DFT results

[DFT-PBE] wurtzite BP [P63mc]: computed band-gap energy = 1.0 eV [observed: BP (F-43m): band gap = 2.2 eV (powder, optical spectroscopy)]